Within PBE, InLiO in P4222 (at 2 GPa) is found to have an electronic density of states near the Fermi level (within about 0.4 eV) of 0.306 states/eV per atom. CoGa2O4 (cobalt gallate) in Fd-3m, No. 227 was studied in vdW-DF-cx, where its harmonic mean of the directional hole effective masses equals 3.132 m_e and its largest single-site spin moment (m_max) equals 2.557 Bohr magnetons. Within SCAN, IrCu3Al8 in C222 (+3% biaxial strain in the (001) plane) is found to have an electronic density of states near the Fermi level (within about 0.4 eV) of 0.400 states/eV per atom. HfO9Pb3TiZr in P3m1, No. 156 was studied in r2SCAN, where its computed bandgap equals 3.17 eV. CuO2Zn in P3m1, No. 156 was studied in PBEsol, where its electronic density of states near the Fermi level (within about 0.2 eV) equals 0.659 states/eV per atom and its average band velocity magnitude at E_F equals 2.167 10⁵ m/s. Ag2InSn in P4/mmm, No. 123 ((001)-plane biaxial strain: +3%) was studied in PBEsol, where its unit-cell parameter a equals 4.514 Å, its unit-cell parameter c equals 4.074 Å, its mass density equals 8.986 g cm⁻³, its mean nearest-neighbour (NN) spacing equals 3.040 Å, its shortest Ag–neighbor distance in the first coordination shell equals 3.040 Å and its distance from Ag to its farthest first-shell neighbor equals 3.192 Å. InTe (indium(II) telluride) in Fm-3m, No. 225 (-3.6% biaxial strain parallel to (001), zero out-of-plane strain) was studied in PBEsol (remark: without LO-TO splitting), where its maximum zone-center phonon frequency (no LO-TO splitting) equals 126 cm^-1. Within PET-OMAD-S (machine-learned potential), Hf3N5Zr2 in R-3m, No. 166 (8 GPa) is found to have a mean atomic volume of 11.2 Å3/atom. Within r2SCAN+rVV10, FeRu in P4/mmm, No. 123 (remark: doubtful) is found to have a mean atomic volume of 11.8 Å3/atom. Co7Fe8Ni in P4/mmm, No. 123 ((001)-plane biaxial strain: +1%) was studied in WC, where its electronic density of states near the Fermi level (within about 0.4 eV) equals 0.808 states/eV per atom, its spin polarization near E_F equals -58.97 % and its largest single-site spin moment (m_max) equals 2.847 Bohr magnetons. Within PBE, CdS4SeZn4 in R3m, No. 160 is found to have a unit-cell parameter a of 3.936 Å, a unit-cell parameter c of 49.01 Å, a mass density of 4.404 g cm⁻³, a mean nearest-neighbour (NN) spacing of 2.395 Å, a shortest Zn–neighbor distance in the first coordination shell of 2.357 Å and a distance from Zn to its farthest first-shell neighbor of 2.472 Å. Within PBE, Cd3Te4Zn in P-43m, No. 215 is found to have a mean atomic volume of 34.5 Å3/atom. HgMnSeTe in P3m1 was studied in PW91+U, where its magnetic moment per atom equals 1.25 μB per atom. Within PBE, 6H-carborundum (starting from the P63mc structure) is found to have a mean atomic volume of 10.5 Å3/atom. Experiment gives it a volume of 10.36 Å³/atom (6-layer polytype, diffraction). A 2D slab of GaTe (gallium(II) telluride) (under an in-plane biaxial strain of -2.4%) was studied in LDA, where its computed direct gap E_g,dir equals 2.227 eV. NaPb in P4/mmm, No. 123 was studied in optB88-vdW, where its lowest optical-branch frequency at the BZ center (negative for an imaginary mode) equals 111.2 cm^-1. α-trizinc diphosphide was studied in LDA, where its computed bandgap equals 0.30 eV. In the lab, it shows a band gap of 1.5 eV. AgCoF6Sb in P42nm, No. 102 was studied in PBE+U, where its mean atomic volume equals 15.8 Å3/atom. InBP2 in P-4m2 was studied in PBE, where its unit-cell parameter a equals 3.593 Å, its unit-cell parameter c equals 5.599 Å, its mass density equals 4.309 g cm⁻³ and its mean nearest-neighbour (NN) spacing equals 2.188 Å. CsKH4SO5 in Cm was studied in PBE, where its mass density equals 2.493 g cm⁻³, its mean nearest-neighbour (NN) spacing equals 1.493 Å, its unit-cell parameter a equals 13.69 Å, its unit-cell parameter b equals 6.044 Å, its unit-cell parameter c equals 4.729 Å and its angle β between the conventional lattice vectors a and c equals 101.2 °. S8Sn3Ti in R-3m, No. 166 (-1% [1-100] uniaxial strain) was studied in r2SCAN, where its mean atomic volume equals 22.7 Å3/atom. BaI3Rb in Pnma, No. 62 (cell parameters taken from RbPbI3) was studied in PBE, where its electron effective mass equals 0.75 m_e. Within LDA, B3GaN2P2 in Pmm2, No. 25 is found to have an electron effective mass of 0.50 m_e. Within r2SCAN, GeSn in P63mc, No. 186 is found to have a mean atomic volume of 28.8 Å3/atom. As6B3Ga2Sb in P3m1, No. 156 was studied in r2SCAN+rVV10, where its computed bandgap equals 0.00 eV. Sr2TiNbO6 in P4/mmm (+1.5% shear strain between [110] and [001]) was studied in r2SCAN, where its computed bandgap equals 0.00 eV. MgSiO3 in Pbcn (-3% biaxial strain in the (010) plane) was studied in LDA, where its harmonic mean of the directional hole effective masses equals 2.362 m_e, its strain-induced change in total energy equals 14.58 meV per atom and its average in-plane stress (σ_xx + σ_yy)/2 (tensile > 0) equals -7.380 GPa. Within LDA, Al2Co2Ni in P3m1, No. 156 is found to have a mass density of 6.254 g cm⁻³, a mean nearest-neighbour (NN) spacing of 2.317 Å, a unit-cell parameter a of 3.853 Å, a unit-cell parameter c of 4.760 Å and a mean first-shell distance at the Al site of 2.464 Å. Within PBEsol, Co6NiPt in P4/mmm, No. 123 is found to have an electronic density of states near the Fermi level (within about 0.2 eV) of 1.102 states/eV per atom, a spin polarization near E_F of -69.87 % and a largest single-site spin moment (m_max) of 1.753 Bohr magnetons. Within PET-OMAD-S (machine-learned potential), O8SiSn3 in C2/m, No. 12 ((001)-plane biaxial strain: -0.5%) is found to have a strain-induced change in total energy of 0.508 meV per atom and an average in-plane stress (σ_xx + σ_yy)/2 (tensile > 0) of -1.500 GPa. Within PBEsol, Co2RhRu in P2/m, No. 10 is found to have a ΔE_f of 0.35 eV/atom. Within PBEsol, Co3Ir2Ni in C2/m, No. 12 (+1.2% [001] uniaxial strain) is found to have a unit-cell parameter a of 10.92 Å, a unit-cell parameter b of 2.591 Å, a unit-cell parameter c of 5.164 Å, a mass density of 14.46 g cm⁻³, a mean nearest-neighbour (NN) spacing of 2.514 Å and a shortest Ir–neighbor distance in the first coordination shell of 2.515 Å.